Calculated properties

Task: estimate the DFT (PBEsol) result for CsCl-type CoHf (remark: not the ground state).
Answer: density 13.17 g/cm³, average nearest-neighbor distance ⟨d$_{NN}$⟩ 2.689 Å, lattice parameter a 3.105 Å and mean distance between the cobalt site and the 8 closest atoms 2.689 Å
In experiments on it, a = 3.164 Å (diffraction).

Task: estimate the DFT (PBEsol) result for GeSnSSe [R3m].
Answer: c$_{44}$ 39.93 GPa, VRH Poisson's ratio 0.244, aggregate compressional wave velocity V$_P$ 4.023 km s⁻¹, v$_t$ (polycrystal) 2.341 km s⁻¹ and Θ$_D$ (elastic) 272.7 K

Task: estimate the MACE-MPA-0 (machine-learned potential) result for Nb$_2$PbCaO$_6$ [Amm2].
Answer: formation energy from the elements -2.5 eV/atom

Q: What does PET-MAD-S 1.6 (machine-learned potential) give for MgHgSeTe [P3m1]?
A: The softest optical mode frequency at q = 0 (negative if unstable) is 26.01 cm⁻¹.

Task: estimate the PBE+D3(BJ) result for NbAsBr [P3m1] (on the lattice of NbPBr).
Answer: average nearest-neighbor distance ⟨d$_{NN}$⟩ 2.599 Å and mean distance between the arsenic site and the 3 closest atoms 2.563 Å

Q: What does PET-OMat-S+D3(BJ) (machine-learned potential) give for AlBNP [P-6m2] (-2.4% biaxial strain in the (0001) plane, other dimensions held)?
A: The strain energy is 33.40 meV per atom and the average in-plane normal stress (+ tensile, − compressive) is -16.52 GPa.

Q: What does LAK give for SnMg$_2$SiO$_6$ [R3] (remark: doubtful: it includes the strain energy of another functional's geometry)?
A: The formation energy from the elements is -2.6 eV/atom.

Task: estimate the DFT (PBEsol) result for HgNd$_2$GeO$_6$ [P4/mmm].
Answer: density 8.305 g/cm³, average nearest-neighbor distance ⟨d$_{NN}$⟩ 2.092 Å, lattice parameter a 4.003 Å, unit cell dimension c 8.207 Å and mean distance between the germanium site and the 2 closest atoms 1.769 Å

Task: estimate the DFT (PBEsol) result for In$_3$Ag [Immm].
Answer: density of electronic states g(E) within roughly 0.2 eV on either side of the Fermi level 0.385 states/eV per atom

Task: estimate the Tersoff (force field) result for zinc-blende SiGe [F$\bar{4}$3m] (biaxial ε$_∥$ = -0.8%, (110) plane) (remark: without LO-TO splitting).
Answer: highest optical phonon frequency at Γ 456 cm⁻¹
Experiment gives Si0.5Ge0.5 (diamond-type random alloy, Fd-3m) a highest zone-centre phonon of 490 cm⁻¹ (film, 300 K, Raman scattering).

Task: estimate the rigid-ion Morse (force field) result for Sn2SiGeO8 [Pmmn].
Answer: atomic volume 10 A^3/atom

Task: estimate the DFT (PBEsol) result for cubic perovskite lead metagermanate (-1% axial strain in the [001] direction).
Answer: density 9.640 g/cm³, average nearest-neighbor distance ⟨d$_{NN}$⟩ 2.073 Å, shortest Ge–neighbor distance in the first coordination shell 1.901 Å, d$_{max}$ from Ge to its first coordination shell 1.927 Å and avg. transverse strain ε$_T$ 0.332 %
When unstrained PbGeO3 (phase not stated) is measured, the density is 6.54 g/cm³ (single crystal).

Q: What does DFT (r2SCAN) give for ZrAl$_2$BaO$_6$ [P4/mmm]?
A: The atomic volume is 10 A^3/atom.

Q: What does DFT (PBEsol) give for AlInN$_2$ [P3m1] (+2.25% strain along [1$\bar{1}$00], no Poisson relaxation)?
A: The average nearest-neighbor distance ⟨d$_{NN}$⟩ is 1.963 Å, the shortest Al–neighbor distance in the first coordination shell is 1.876 Å and the d$_{max}$ from Al to its first coordination shell is 2.017 Å.

Task: estimate the PET-OMAD-S+D3(BJ) (machine-learned potential) result for Cd2I3Cl [R-3m] (+1.6% biaxial strain in the (0001) plane).
Answer: strain energy 2.688 meV per atom and average in-plane normal stress (+ tensile, − compressive) 0.841 GPa

Q: What does DFT (PBEsol) give for Al$_2$GaP$_3$ [I$\bar{4}$m2] (+2% biaxial (100) strain at constant perpendicular cell length)?
A: The average nearest-neighbor distance ⟨d$_{NN}$⟩ is 2.389 Å, the shortest Al–neighbor distance in the first coordination shell is 2.388 Å and the d$_{max}$ from Al to its first coordination shell is 2.406 Å.